Simulation summary

MACE-MPA-0 (machine-learned potential) run on B20-type MnGe, [001] axis strained uniaxially by -3% finished: V/N = 13.2 Å³ per atom
r2SCAN run on tetragonal BaLaFeRuO6 (space group No. 113) finished: V/N = 12.5 Å³ per atom
PET-OMat-S (machine-learned potential) run on tetragonal NpPSe (space group No. 129) finished: V/N = 20.9 Å³ per atom
N12 run on monoclinic NiSi (space group No. 12) finished: V/N = 11.8 Å³ per atom [experimental value: NiSi (Pnma): volume 12.15 Å³/atom (diffraction)]
PET-MAD-S 1.6 (machine-learned potential) run on tetragonal WO2 (space group No. 141) finished: V/N = 10.8 Å³ per atom [experimental value: WO2 (P21/c): volume 11.09 Å³/atom (diffraction)]
PBEsol run on trigonal Co3Ir (space group No. 156) finished: V/N = 11.6 Å³ per atom
PET-OMAD-S+D3(BJ) (machine-learned potential) run on CB4Cl6O (space group R3m) finished: V/N = 20.6 Å³ per atom [experimental value: volume 22.69 Å³/atom (292 K, diffraction)]
r2SCAN run on orthorhombic Sr2CuF6 (space group No. 64), [100] axis strained uniaxially by +0.5% finished: V/N = 15.0 Å³ per atom [experimental value: unstrained Sr2CuF6 (Cmce): volume 14.88 Å³/atom (diffraction)]